First-principles data

Crystal & Space group & Method & Result & observed \\
\hline
dicesium disulfide & Immm & r2SCAN & cell volume per atom 43.0 Å^3/atom & volume 43.97 Å³/atom (diffraction) \\
Cu$_{3}$Cr$_{4}$Se$_{8}$ & Imm2 & r²SCAN, from the optical spectrum & ω$_{p}$,intra 1.77 eV & - \\